Calculated properties

We ran PBEsol, fully quasi-harmonic on tetragonal LaOF [P4/nmm] and found that its mean linear thermal expansion at 300 K in the full quasi-harmonic approximation by PBEsol is 15.4 10⁻⁶/K.

When cubic Eu2AlSiO6 [Fm-3m, no. 225] is calculated with DFT (r2SCAN) (remark: the magnetic order is undecided), the magnetisation is 1.50 T, the size of the spin polarisation at Fermi level is 100 % and the lead of parallel spins over the best other order is 2.1 meV per magnetic atom.

When hollandite KCr4O8 is calculated with DFT (r2SCAN), the largest atomic moment is 1.94 μB, the magnetisation is 0.75 T, the size of the spin polarisation at Fermi level is 100 % and the lead of parallel spins over the best other order is 10 meV per magnetic atom. When it is measured, the saturation moment per atom is 0.68 μB.

When monoclinic Cu2IO6 [P2/m, no. 10] is calculated with r2SCAN+rVV10, the net moment is 0.00 μB/atom.

When tetragonal LaNi2Si2 [I4/mmm, no. 139] is calculated with DFT-PBE, the volume is 16.4 Å³/atom.

We ran DFT-PBE on tetragonal hafnia [P4/nmm, no. 129] and found that its net moment is 0.00 μB/atom.

We ran DFT-PBE on wurtzite iron mononitride and found that its energy of formation is -0.02 eV/atom.

We ran DFT-PBE on ZrTa8Te [P4/nmm] and found that its volume is 19.9 Å³/atom.

We ran PBEsol+DMFT at 600 K, paramagnetic on tetragonal La2TiO4 [I4/mmm, no. 139] (double counting: following, kelvin: 600) and found that its paramagnet's gap by DMFT is 0.0 eV, its mass enhancement by DMFT is 1.7, its electronic heat capacity coefficient γ by DMFT, per formula unit is 21.9 mJ/(mol K²), its paramagnet's largest lasting local moment along one axis by DMFT is 0.5 μB and its largest instantaneous local moment along one axis by DMFT is 1.40 μB.

We ran DFT (r2SCAN) on trigonal Li2Ti3Br8 [P3m1, no. 156] and found that its net moment is 0.00 μB/atom.

When rhombohedral BaCu4As2 [R-3m, no. 166] is calculated with r2SCAN+rVV10, the volume is 17.6 Å³/atom. Experimentally, it has a volume of 18.09 Å³/atom (diffraction).

When orthorhombic uranium metal is calculated with DFT (r2SCAN), the shear modulus is 121.8 GPa and the Young's modulus is 292 GPa. In the lab, it shows a shear modulus of 70.6 GPa and a Young's modulus of 208 GPa.

When trigonal Cd2MnBr6 [P-31m, no. 162] is calculated with r2SCAN+rVV10, the bipolar splitting is 0.00 eV.

When LT-magnesium nickel hydride is calculated with r2SCAN+rVV10, the energy above competing phases is -53 meV/atom.

When tetragonal MnClF2 [P4/mbm, no. 127] is calculated with r2SCAN+U, the net moment is 1.00 μB/atom.

When Mn4SeS3 [Imm2] is calculated with DFT (r2SCAN), the volume is 17.7 Å³/atom.

When layered LiFeO2 [R-3m] is calculated with hybrid DFT (HSE06), the volume is 9.1 Å³/atom.

We ran r2SCAN+rVV10 on orthorhombic VIBr2 [Cmcm, no. 63] (remark: the magnetic order is undecided) and found that its net moment is 0.50 μB/atom.

We ran DFT (r2SCAN) on orthorhombic MoAlB4 [Immm, no. 71] and found that its volume is 8.6 Å³/atom.

When orthorhombic Ba2La2Cu2HgSiO10 [Fmm2, no. 42] is calculated with DFT (r2SCAN), the largest altermagnetic splitting is 0.24 eV, the mean altermagnetic splitting is 0.074 eV and the lead of the best altermagnetic order over the best other is 15.2 meV per magnetic atom.

We ran DFT (r2SCAN) on tetragonal V9Ir3Si4 [P-4m2, no. 115] and found that its density is 9.23 g/cm³, its cohesive energy is 5.74 eV/atom and its states at Fermi level is 0.646 per eV per atom.

When CsGeBi [P63mc] is calculated with r2SCAN+rVV10, the bulk modulus is 26 GPa.

We ran DFT (r2SCAN) on TiTaRe [I4mm] and found that its spin polarisation of the current, negative for the minority spin is 0.0 %.

When orthorhombic Tl2Hg3Ge2Se8 [P222, no. 16] is calculated with hybrid DFT (HSE06), the theoretical least direct gap is 1.85 eV.

We ran r2SCAN+rVV10 on tetragonal Ca2AuSb [I41/amd, no. 141] and found that its density is 5.51 g/cm³ and its cohesive energy is 3.64 eV/atom.

We ran DFT (r2SCAN) on tetragonal strontium hydride iodide [P4/nmm, no. 129] and found that its volume is 27.4 Å³/atom. In experiments on it, the volume is 26.91 Å³/atom (diffraction).

When tetragonal Ba2FeIF6 [P4/mmm, no. 123] is calculated with r2SCAN+U, the largest atomic moment is 3.87 μB, the magnetisation is 0.00 T and the lead of parallel spins over the best other order is -163 meV per magnetic atom.

When orthorhombic EuNbO2N [Pmc21, no. 26] is calculated with DFT (r2SCAN), the shear modulus is 76.8 GPa and the Young's modulus is 198 GPa.

When rhombohedral mercury selenide [R-3, no. 148] is calculated with r2SCAN+rVV10, the energy of formation is -0.16 eV/atom. Experimentally, HgSe (F-43m) has a formation enthalpy of -43.3 kJ/mol.

When B2 quicklime is calculated with hybrid DFT (HSE06), the theoretical band gap is 4.48 eV. In the lab, CaO (Fm-3m) shows a band gap of 7.0 eV.

We ran BEEF-vdW on orthorhombic LiBaCl3 [Ama2, no. 40] and found that its net moment is 0.00 μB/atom.

When tetragonal ordered Hg0.5Cd0.5Se [I-42d, no. 122] is calculated with r2SCAN+rVV10 (remark: the crystal is unstable), the energy given off on taking up O2 is 2.98 eV per molecule.